Simulation summary

compound, symmetry, case, method, remark, result, experiment
Cr2NiSn3, #65, -, PET-OMat-S (machine-learned potential), -, V/N 19.0 Å³ per atom, -
Zr2VGe6, #21, -, DFT-PBEsol, -, formation energy -0.48 eV per atom, -
Li2HfBr6, P-31m, -, HSE06+D3(BJ), -, calculated bandgap 4.30 eV, -
MgCdAgInS4, Cm, -, DFT-HSE06, -, strong-absorption onset (α = 10 μm⁻¹) 3.857 eV; reflectance at 589 nm 17.00 %; real refractive index (589 nm) 2.394; imaginary part of the refractive index at 589 nm 0.134; real refractive index (193 nm) 2.493; imaginary part of the refractive index at 193 nm 1.375, -
cadmium aluminate (CdAl2O4), #74, -, DFT-r2SCAN, -, isotropic aggregate VS 4.199 km s⁻¹; Debye characteristic temperature from elastic data 636.7 K, -
Zr4CrC2N3, #107, -, DFT-PBEsol, not the ground state, V/N 11.5 Å³ per atom, -
SrPtTeO6, #149, -, DFT-r2SCAN, -, V/N 14.3 Å³ per atom, -
AuMnZrS4, #74, -, DFT-r2SCAN, -, DOS near EF (about ±0.4 eV) 0.275 states/eV per atom; spin polarization ratio near the Fermi energy 87.32 %; max. atomic spin moment ms 3.935 μB, -
Ir4B, R-3m, on the lattice of Pt4B, DFT-HSE06, -, calculated bandgap 0.00 eV, -
IrGe, Pnma, at 9 GPa, DFT-PBEsol, -, DOS near EF (about ±0.2 eV) 0.509 states/eV per atom, -
Mg3Ga2O6, #160, -, LAK, doubtful: it includes the strain energy of another functional's geometry, formation energy -2.58 eV per atom, -
Sb4S3Se2Te, P3m1, +1.5% uniaxial strain along [1-100], GW (G₀W₀@HSE06), -, calculated bandgap 0.70 eV, -
ordered Ag2Al0.5Ga0.5BS4, #5, -, HSE03, -, calculated direct band gap 2.919 eV, -
RhIn2, #225, -, DFT-PBEsol, -, V/N 20.7 Å³ per atom, -
Pt4NiHg, #123, -, PBEsol+DMFT, -, largest local d moment surviving at long times in the paramagnet 0.382 μB; instantaneous d-shell moment (maximum over sites) 1.064 μB; quasiparticle mass renormalization 1.341, -
YCu4Al2, #139, -, DFT-HSE06, -, DOS near EF (about ±0.2 eV) 0.294 states/eV per atom, -
Fe5Co2Pt, #160, +3% (0001) biaxial strain, CHGNet 0.3.0 (machine-learned potential), -, V/N 12.6 Å³ per atom, -
BaNi4O7, #176, -, TM, doubtful: it includes the strain energy of another functional's geometry, formation energy -1.23 eV per atom, -
ordered Cd0.25Zn0.75Pt, #139, -, DFT-r2SCAN, -, ρ 15.11 g/cm^3; nearest-neighbor distance averaged over all atoms 2.683 angstrom; lattice parameter a 4.083 angstrom; lattice parameter c 14.36 angstrom; average distance from the Cd site to its 12 nearest neighbors 2.824 angstrom, -
wolframite-type magnesium molybdate, -, -, SevenNet-l3i5 (machine-learned potential), without LO-TO splitting, highest Γ-point phonon frequency 829 cm^-1, -
Sr2HfPtO6, #12, under an applied pressure of 10 GPa, DFT-PBEsol, -, calculated bandgap 1.91 eV, -
Sc4PtCu2Ga, R-3m, -, DFT-HSE06, -, formation energy -0.72 eV per atom, -
ordered MnHgS0.5Te1.5, #160, -, SevenNet-l3i5 (machine-learned potential), not the ground state, lowest zone-center optical phonon frequency (negative if imaginary) 19.83 cm^-1, -
B4Al3Sb4As3, #44, -, PET-OMat-S (machine-learned potential), -, Debye characteristic temperature from elastic data 335.8 K, -
titanium monoboride (TiB), #62, -2.4% (010) biaxial strain, rVV10, -, V/N 10.3 Å³ per atom, unstrained TiB (Pnma): volume 10.67 Å³/atom (diffraction)
As5P3, #1, "P1 ordering, 58% unlike pairs", PET-OMAD-S+D3(BJ) (machine-learned potential), -, formation energy 0.06 eV per atom, -
UCu2Ge2, I4/mmm, -, DFT-HSE06, -, magnetization M 0.55 μB/atom, "saturation moment per atom 0.348 μB (single crystal, 2 K, SQUID magnetometry)"
HfSTe, #11, -, PET-MAD-S 1.6 (machine-learned potential), doubtful: it includes the strain energy of another functional's geometry, total energy with respect to the R-3m structure -19.84 meV/atom, -
Zr2WTi2C5, R-3m, -, DFT-HSE06, -, V/N 11.1 Å³ per atom, -
GeBi2Te4, R3m, R3m order with 30% unlike pairs, r2SCAN+rVV10, -, V/N 32.7 Å³ per atom, GeBi2Te4 (R-3m): volume 29.61 Å³/atom (diffraction)
In2Al4As3P3, #156, -, DFT-r2SCAN, -, elastic stiffness constant C13 39.12 GPa; elastic stiffness constant C33 152.0 GPa; elastic stiffness constant C44 35.85 GPa; polycrystalline Poisson's ratio ν (Hill average) 0.268; empirically estimated Vickers hardness 6.253 GPa; polycrystalline longitudinal sound velocity 5.803 km s⁻¹, -
neptunium nitride (NpN), #186, -, DFT (LDA), without LO-TO splitting, highest Γ-point phonon frequency 381 cm^-1, -